| crystal | space group | functional | bulk modulus B [GPa] | observed |
|---|---|---|---|---|
| Li$_2$Co$_2$Rh$_2$Ga$_5$ | No. 59 | r2SCAN | 137 | - |
| K$_2$Ag$_4$Te$_2$Se | No. 12 | r2SCAN+rVV10 | 32 | - |
| AgFe$_4$F$_{14}$ | No. 15 | r2SCAN+U | 22 | - |
| Mn$_7$Pd$_9$ | No. 139 | r2SCAN | 146 | - |
| BeAl2O4 | Pnma | r2SCAN | 236 | bulk modulus = 240 GPa (single crystal, aggregate average of measured single-crystal elastic constants) |
| TiAs | No. 194 | r2SCAN | 127 | - |
| FeAlSi$_2$ | No. 63 | r2SCAN | 164 | - |
| Mn$_2$RhIr | No. 65 | r2SCAN | 197 | - |
| NbMn$_6$Al$_6$Si$_8$ | No. 107 | r2SCAN | 180 | - |
| CaCeEuYBi$_2$Au$_2$O$_{12}$ | No. 1 | r2SCAN | 101 | - |
| CuScZrS$_4$ | No. 74 | r2SCAN | 85 | - |
| V3CrFe2 | P-3m1 | r2SCAN | 106 | - |
| Zn$_9$Be$_2$Mn$_2$As$_2$Te$_{10}$ | No. 137 | r2SCAN+rVV10 | 56 | - |
| Hg$_3$Cd$_4$Te$_6$I$_2$ | No. 8 | r2SCAN | 23 | - |
| Ba$_2$NiTe$_3$O$_{12}$ | No. 166 | r2SCAN+U | 92 | - |
| Na3FeN2 | Ia-3 | r2SCAN | 66 | - |
| AgCuBr$_2$ | No. 115 | r2SCAN | 39 | - |
| ThFeSi | I41md | r2SCAN | 107 | - |
| AgIn$_4$As$_3$ | No. 164 | r2SCAN+rVV10 | 48 | - |
| Mg2NiTi5N8 | R-3m | r2SCAN | 241 | - |
| CdGeAs$_2$ | No. 115 | r2SCAN | 60 | CdGeAs2 (I-42d): bulk modulus = 70 GPa |
| Ti$_3$WN$_4$ | No. 221 | r2SCAN | 322 | - |
| FeIr | No. 194 | r2SCAN | 253 | - |
| Hf$_5$Ni$_7$Cu$_5$Al$_3$ | No. 160 | PBEsol | 168 | - |